Task: estimate the DFT (r2SCAN) result for tetragonal Nb₂Cu [I4/mcm].
Answer: density of states within about 0.4 eV of the Fermi energy 0.928 states/eV per atom

Task: estimate the r²SCAN-L result for rhombohedral ordered GaAs₀.₅Sb₀.₅ [R3̄m].
Answer: density of states within about 0.4 eV of the Fermi energy 0.456 states/eV per atom

Q: What does DFT (PBEsol) give for Nb2CrRh [P4/mmm]?
A: The density of states within about 0.4 eV of the Fermi energy is 0.801 states/eV per atom.

Task: estimate the r²SCAN-L result for orthorhombic TaNbB₃ [Amm2] ((1+1) SL).
Answer: density of states within about 0.4 eV of the Fermi energy 0.277 states/eV per atom

Task: estimate the DFT (r2SCAN) result for hexagonal NbIr₃ [P6₃/mmc].
Answer: density of states within about 0.4 eV of the Fermi energy 0.388 states/eV per atom

Task: estimate the DFT (r2SCAN) result for tetragonal Hf₂CuPd [P4mm] ((1+1) SL).
Answer: density of states within about 0.4 eV of the Fermi energy 0.500 states/eV per atom

Q: What does DFT-LDA give for cubic Co₈N [Fm3̄m]?
A: The density of states within about 0.4 eV of the Fermi energy is 1.086 states/eV per atom, the degree of spin polarisation around E_F is -50.34 % and the largest single-site spin moment (m_max) is 1.801 Bohr magnetons.

Task: estimate the MS-B86bl result for Ni2BC [C2/m] (2 + 2 superlattice).
Answer: density of states within about 0.4 eV of the Fermi energy 0.461 states/eV per atom

Q: What does N12 give for hexagonal ordered TiSe₀.₅S₀.₅ [P6̄m2] ((1+1) SL)?
A: The density of states within about 0.4 eV of the Fermi energy is 0.559 states/eV per atom.

Q: What does MGGAC give for MgCdGe2P4 [R3m] (1 + 1 superlattice)?
A: The density of states within about 0.4 eV of the Fermi energy is 0.125 states/eV per atom.

Task: estimate the r²SCAN+D3(BJ) result for trigonal HfZrSe₂Te₂ [P3̄m1] ((2+2) SL).
Answer: density of states within about 0.4 eV of the Fermi energy 0.167 states/eV per atom

Task: estimate the mBEEF result for rhombohedral VIr₂Si₃ [R3m].
Answer: density of states within about 0.4 eV of the Fermi energy 0.389 states/eV per atom

Q: What does DFT (PBEsol) give for Zr2SiGe [P21/c] (2 + 2 superlattice)?
A: The density of states within about 0.4 eV of the Fermi energy is 0.306 states/eV per atom.

Q: What does DFT (PBEsol) give for YbPtSb [F-43m]?
A: The density of states within about 0.4 eV of the Fermi energy is 5.403 states/eV per atom, the Hill shear modulus is 38.17 GPa, the isotropic Young's modulus in the Voigt–Reuss–Hill (VRH) scheme is 101.2 GPa, the C11 is 152.1 GPa, the C12 is 69.52 GPa and the C44 is 36.23 GPa.

Q: What does DFT-LDA give for cubic Ti₆SnPb [Pm3̄] ((1+1) SL)?
A: The density of states within about 0.4 eV of the Fermi energy is 1.542 states/eV per atom.

Task: estimate the DFT (PBEsol) result for orthorhombic RuWCo₂ [Pmm2] ((3+3) SL).
Answer: density of states within about 0.4 eV of the Fermi energy 1.029 states/eV per atom, degree of spin polarisation around E_F 2.90 % and largest single-site spin moment (m_max) 0.549 Bohr magnetons

Q: What does OFR2 give for rhombohedral V₄Cr [R3̄m]?
A: The density of states within about 0.4 eV of the Fermi energy is 1.346 states/eV per atom.

Q: What does DFT (r2SCAN) give for orthorhombic SrPd₂Ga [Pmmn]?
A: The density of states within about 0.4 eV of the Fermi energy is 0.326 states/eV per atom.

Task: estimate the SCAN+rVV10 result for Mo2Ni3Pt3 [R-3m] (2 + 2 superlattice).
Answer: density of states within about 0.4 eV of the Fermi energy 1.203 states/eV per atom

Task: estimate the DFT-LDA result for monoclinic Ca₂Co₂SnSi [P2₁/m] ((2+2) SL).
Answer: density of states within about 0.4 eV of the Fermi energy 0.782 states/eV per atom

Task: estimate the hybrid DFT (HSE06) result for CeCuSi [P63/mmc].
Answer: density of states within about 0.4 eV of the Fermi energy 0.273 states/eV per atom, degree of spin polarisation around E_F 26.45 % and largest single-site spin moment (m_max) 0.997 Bohr magnetons
Experimentally, it has an ordered moment of 1.25 μB (polycrystal, for Ce, 2.5 K, neutron powder diffraction).

Task: estimate the r²SCAN+SOC result for rhombohedral Ca₂La₂Zn₂Al [R3̄m] ((2+2) SL).
Answer: density of states within about 0.4 eV of the Fermi energy 0.958 states/eV per atom

Task: estimate the DFT-LDA result for tetragonal ZrNbFe [P4/mmm] ((1+1) SL).
Answer: density of states within about 0.4 eV of the Fermi energy 0.888 states/eV per atom, degree of spin polarisation around E_F 2.51 %, largest single-site spin moment (m_max) 0.658 Bohr magnetons, spin-orbit-induced magnetic anisotropy energy (positive for an easy axis) -0.002 meV per atom, MCA energy density (+ easy axis, − easy plane) -0.018 MJ/m³ and orbital magnetic moment μ_L of the most magnetic species 0.010 Bohr magnetons

Q: What does DFT (PBEsol) give for rhombohedral LaNiCu₂ [R3m]?
A: The density of states within about 0.4 eV of the Fermi energy is 0.591 states/eV per atom.